Calculated properties

monoclinic In5AlP2As4 in Pm | r²SCAN | calculated lowest direct band-gap energy E_dir 0.432 eV
FeSi-type ruthenium monosilicide in P213 | LDA (VWN) | calculated lowest direct band-gap energy E_dir 0.318 eV [experiment: band gap 0.31 eV (activated resistivity)]
orthorhombic Cd3ZnPbSeTe4 in C222 | PET-OMat-S (machine-learned potential) | incompressibility 34 GPa
trigonal NbCr2Ta3C6 in P3 | GGA-PBE | formation energy per atom 0.0 eV/atom
hexagonal CaCdGeP2 in P63mc | SevenNet-l3i5 (machine-learned potential) | formation energy per atom -0.4 eV/atom
rhombohedral Mg2Pt3O8 in R-3m, +2% equibiaxial strain in (10-10) | GGA-PBEsol | E_strain 6.656 meV atom⁻¹ | mean in-plane stress (negative in compression) 4.761 GPa
InAl3As4 in R3m, -0.8% biaxial strain in the (0001) plane | GGA-PBE | out-of-plane strain ε_⊥ for the (0001) orientation 0.407 %
tetragonal Ag2Li4BiSb in P4/nmm, uniaxial strain ε = -1% along [100] | GGA-PBEsol | N(E) within ~0.4 eV of E_F 0.177 states/eV per atom | E_strain 0.436 meV atom⁻¹ | σ_uniaxial (tensile > 0) -0.789 GPa
B2 RuTa in Pm-3m | GGA-PBEsol (remark: without LO-TO splitting) | maximum zone-center phonon frequency (no LO-TO splitting) 145 1/cm
cubic Cu3Ti4O12 in Im-3, in the unit cell of Cu3Sn4O12 | r²SCAN | nearest-neighbor distance averaged over all atoms 1.962 Å | average nearest-neighbor distance at the 6-coordinate Ti site 2.041 Å
monoclinic GeSi2O6 in C2 | DFT-LDA | average electron effective mass 0.52 m_0
trigonal MgHgSe2 in P3m1, uniaxial strain ε = -0.75% along [1-100] | GGA-PBEsol | average strain perpendicular to the loading direction 0.277 %
orthorhombic Al3P2As in Imm2 | HSE06@PBE | calculated lowest direct band-gap energy E_dir 2.260 eV
orthorhombic TiNbGe2 in Cmmm, at a pressure of 7.5 GPa | r²SCAN | N(E) within ~0.2 eV of E_F 0.445 states/eV per atom | Fermi velocity averaged over the Fermi surface 4.557 10⁵ m/s
hexagonal Ni6BSi2 in P-62m, uniaxial strain ε = -1.6% along [0001] | GGA-PBEsol | a-axis length 6.116 Å | c 2.760 Å | ρ 7.786 g cm⁻³ | nearest-neighbor distance averaged over all atoms 2.209 Å | shortest center-to-vertex distance in the Ni coordination polyhedron 2.042 Å | longest Ni–neighbour distance in the first coordination sphere 2.760 Å [experiment: unstrained Ni6BSi2 (Fe2P type (C22), P-62m): a = 6.105, c = 2.875 Å]
trigonal CoZnO2 in P3m1 | SevenNet-l3i5 (machine-learned potential) | cell volume per atom 12 A^3/atom
orthorhombic TiPdSi2 in Pmmm | r²SCAN | N(E) within ~0.2 eV of E_F 0.453 states/eV per atom | Fermi velocity averaged over the Fermi surface 4.898 10⁵ m/s
orthorhombic WMoN2 in Pmm2, uniaxial strain ε = +1.5% along [010] | SevenNet-l3i5 (machine-learned potential) | lowest ω_opt(Γ) (< 0 if imaginary) 32.85 1/cm
orthorhombic ZnCoNiO4 in Imma | GGA-PBEsol (remark: doubtful: it includes the strain energy of another functional's geometry) | formation energy per atom -1.2 eV/atom
SnHfSi2O8 in C2 | SevenNet-0 (machine-learned potential) | incompressibility 30 GPa
tetragonal IrPtNiAl3 in P4mm | MS2 (remark: doubtful: the average over energy may be far from the value at the Fermi level itself, and can even change the other way) | N(E) within ~0.2 eV of E_F 0.311 states/eV per atom
TiGeSi in C2/c, +1.5% uniaxial strain along [100] | PET-OMAD-S (machine-learned potential) | E_strain 2.450 meV atom⁻¹ | σ_uniaxial (tensile > 0) 3.520 GPa
Cu2ZnSnSe4 in Fmm2 | DFT-LDA | calculated band gap E_g 0.0 eV [experiment: Cu2ZnSnSe4 (tetragonal (kesterite or stannite), I-4): band gap 0.95 eV (300 K, spectroscopic ellipsometry)]
NaLiSnMoO6 in R3 | GGA-PBEsol | cell volume per atom 11 A^3/atom